Within PBE+U, Na$_{3}$Mn$_{2}$VO$_{8}$ (sodium manganese vanadium oxide) in P-3m1 is found to have a volume of 12.8 Å3/atom. Te2SO9 in Cmmm was studied in SevenNet-0 (machine-learned potential), where its volume equals 13.5 Å3/atom. fcc nickel was studied in DFT (r2SCAN), where its volume equals 10.5 Å3/atom. As measured, it has a volume of 10.94 Å³/atom (293 K, diffraction). the Mn-Fe-Pt-Ni compound Mn$_{2}$FePtNi$_{4}$ in Pmm2 (biaxially strained by +1.5% in the (010) plane) was studied in MACE-MPA-0 (machine-learned potential), where its volume equals 12.4 Å3/atom.